First-principles data

Calculations on orthorhombic CuInSe2 (#33) with a Pourbaix diagram (r2SCAN, with tabulated energies of ions and oxides) yield a worst-case fractional loss of atoms except O and H by dissolution or volatilisation at pH 7 for potentials from −0.7 to 0.7 V of 50 %, a volume of oxygen-bearing solid products relative to the original volume at the maximum Pourbaix decomposition energy (pH 7, −0.7 to 0.7 V) of 0.9 and a highest energy above the Pourbaix hull at pH 7 for potentials from −0.7 to 0.7 V of 0.48 eV/atom.